DFT results

## HgNaF3 (R3c, No. 161)
HISS results
band gap calculated with HISS: 4.36 eV
theoretical difference between the lowest direct and fundamental band gaps (E_dir − Eg) in HISS: 0.00 eV

## MgLi2GeO4 (Pmn21, No. 31)
HISS results
band gap calculated with HISS: 6.86 eV
theoretical difference between the lowest direct and fundamental band gaps (E_dir − Eg) in HISS: 0.00 eV
experimental value: band gap 5.47 eV (orthorhombic Pmn2_1, powder, 300 K, diffuse reflectance spectroscopy)

## β-SnF2
HISS results
band gap calculated with HISS: 4.58 eV
theoretical difference between the lowest direct and fundamental band gaps (E_dir − Eg) in HISS: 0.71 eV